Task: estimate the PBE result for magnesium tin nitride (space group R3m) (+2% axial strain in the [0001] direction).
Answer: volume 14.7 Å³/atom

Task: estimate the PBEsol result for ordered Ga$_{0.5}$In$_{0.5}$Sb (space group F-43m).
Answer: volume 31.6 Å³/atom

Task: estimate the GFN1-xTB (tight binding) result for ordered AlP$_{0.5}$As$_{0.5}$ (space group Pmn2$_{1}$).
Answer: shear modulus (Hill average) 33.44 GPa, Young's modulus (Hill average) 86.35 GPa, Poisson's ratio (Hill average) 0.291, Vickers hardness (empirical estimate) 5.050 GPa, longitudinal speed of sound in a polycrystal 6.056 km/s and transverse speed of sound in a polycrystal 3.288 km/s

Task: estimate the r2SCAN result for ordered W$_{0.5}$Mo$_{0.5}$S$_{3}$ (space group Amm2) ((001) biaxial strain, ε = +3%).
Answer: density of states within about 0.2 eV of the Fermi level 0.251 states/eV per atom

Task: estimate the rigid-ion Morse (force field) result for ordered ZnSn$_{0.5}$Ge$_{0.5}$O$_{3}$ (space group R3) (4 GPa).
Answer: volume 10.2 Å³/atom

Task: estimate the PBEsol result for ordered Ta$_{0.2}$Nb$_{0.8}$N (space group Amm2) ((001) biaxial strain, ε = +1.5%).
Answer: volume 10.9 Å³/atom

Task: estimate the HSE06+D3(BJ) result for beta-quartz germania (space group P6$_{2}$22).
Answer: computed band gap 5.15 eV
When GeO2 (rutile, P42/mnm) is measured, the band gap is 4.6 eV.

Q: What does rev-vdW-DF2 give for MgGe2SnTe5 (space group P3m1) (-1% uniaxial strain along [0001])?
A: The mean transverse strain is 0.368 %.

Q: What does PBE+D3(BJ) give for AuInNCl (space group R3m)?
A: The volume is 17.6 Å³/atom.

Task: estimate the rSCAN result for Hf2VSe3Te3 (space group P3m1).
Answer: density of states within about 0.2 eV of the Fermi level 0.394 states/eV per atom, spin polarisation near the Fermi level 53.94 % and largest spin moment on one atom 1.580 μB

Task: estimate the PBE result for ordered BaZr$_{0.5}$Ti$_{0.5}$O$_{3}$ (space group Amm2) (+1% strain along the [100] axis, no transverse cell relaxation).
Answer: mean distance to the nearest neighbour 2.149 Å, shortest distance from Ti to its first shell of neighbours 1.840 Å and longest distance from Ti to its first shell of neighbours 1.994 Å

Q: What does revPBE give for rock-salt SnTe (space group Fm-3m)?
A: The volume is 33.6 Å³/atom.
In the lab, SnTe (Fm-3m) shows a volume of 31.55 Å³/atom (diffraction).

Task: estimate the LDA result for ordered Bi$_{2}$Se$_{1.5}$Te$_{1.5}$ (space group Cm).
Answer: formation energy -0.18 eV/atom

Task: estimate the PBE+U result for Co2HfO4 (space group P41).
Answer: lattice constant a 6.202 Å and lattice constant c 8.679 Å

Q: What does optB88-vdW give for ordered Ge$_{0.5}$SiSn$_{0.5}$C (space group P3m1) ((0001) biaxial strain, ε = +0.75%)?
A: The computed band gap is 0.00 eV.

Task: estimate the PBEsol result for Ru$_{3}$Sb (space group Pm-3m).
Answer: density of states within about 0.2 eV of the Fermi level 1.684 states/eV per atom, shear modulus (Hill average) 74.41 GPa, Young's modulus (Hill average) 203.7 GPa, elastic constant C11 329.2 GPa, elastic constant C12 222.6 GPa and elastic constant C44 93.09 GPa

Task: estimate the PBE result for stannite Cu$_{2}$HgSiTe$_{4}$ (-0.75% axial strain in the [110] direction).
Answer: volume 28.9 Å³/atom

Q: What does HSEsol give for ordered Zn$_{0.5}$Hg$_{0.5}$Se (space group P-4m2)?
A: The computed smallest direct gap is 0.911 eV.

Q: What does r2SCAN give for Mn2GaAl (space group Pmmm) (spins alternating (001) planes)?
A: The magnetic moment is 0.00 μB/atom.

Task: estimate the GW (G₀W₀@PBE) result for orthorhombic perovskite rubidium niobate ((001) biaxial strain, ε = -1.5%).
Answer: computed band gap 3.53 eV

Task: estimate the PBE result for Pt$_{2}$Si$_{3}$ (space group P6$_{3}$/mmc) ((0001) biaxial strain, ε = +1.6%).
Answer: lattice constant a 4.002 Å, lattice constant c 11.99 Å, density 9.477 g/cm³, mean distance to the nearest neighbour 2.487 Å, shortest distance from Si to its first shell of neighbours 2.438 Å and longest distance from Si to its first shell of neighbours 2.682 Å
Experimentally, Pt2Si3 (P63/mmc) has a = 3.841, c = 11.924 Å (film, X-ray diffraction).

Task: estimate the PBEsol result for CsMn$_{2}$P$_{2}$ (space group I4/mmm) ((001) biaxial strain, ε = +0.8%).
Answer: volume 20.6 Å³/atom
In experiments on unstrained CsMn2P2 (I4/mmm), the volume is 23.87 Å³/atom (diffraction).

Q: What does HSE06@PBE give for MgZnO2 (space group C2/m)?
A: The computed band gap is 4.05 eV.
As measured, Mg0.5Zn0.5O (alloy) has a band gap of 4.5 eV (film).

Q: What does PET-OMat-S (machine-learned potential) give for TiMoCo$_{2}$ (space group Cmmm) (remark: without LO-TO splitting)?
A: The highest zone-center phonon is 283 cm-1.

Q: What does RPBE+D3 give for ordered CdS$_{0.6}$Se$_{0.4}$ (space group Cm)?
A: The computed band gap is 0.91 eV.

Task: estimate the PBEsol0 result for zinc-blende ZnSe (biaxially strained by +3.6% in the (001) plane, cell otherwise fixed).
Answer: computed band gap 2.30 eV
Experiment gives ZnSe (F-43m) a band gap of 2.7 eV (p-type).

Q: What does PBEsol give for TaNbAsP (space group Imm2) (+0.8% biaxial strain in the (001) plane)?
A: The density of states within about 0.2 eV of the Fermi level is 0.183 states/eV per atom.

Q: What does PBE give for Cd$_{3}$Be$_{3}$SSe$_{5}$ (space group P3m1) ((0001) biaxial strain, ε = -4.5%)?
A: The lattice constant a is 3.771 Å, the lattice constant c is 20.55 Å, the density is 5.191 g/cm³, the mean distance to the nearest neighbour is 2.322 Å, the shortest distance from Se to its first shell of neighbours is 2.202 Å and the longest distance from Se to its first shell of neighbours is 2.624 Å.

Task: estimate the optB88-vdW result for ZrWC$_{2}$ (space group P-6m2).
Answer: density of states within about 0.2 eV of the Fermi level 0.626 states/eV per atom and mean Fermi velocity 3.091 10⁵ m/s

Task: estimate the PET-OMat-S (machine-learned potential) result for ordered In$_{0.5}$Ga$_{0.5}$P (space group P3m1) (biaxially strained by +1.6% in the (0001) plane, cell otherwise fixed).
Answer: lowest optical phonon at the zone centre (negative if imaginary) 62.55 cm⁻¹

Q: What does SevenNet-0+D3(BJ) (machine-learned potential) give for niobium(V) oxide (space group P2/m)?
A: The energy relative to the Cmmm structure is -0.38 meV/atom.

Task: estimate the HSE06 result for a 2D form of ZrSnS$_{4}$ (keeping the TiSnS$_{4}$ lattice) (remark: doubtful: the step to a band edge, which was taken from another method's bands, may not hold here).
Answer: ionization potential 6.81 eV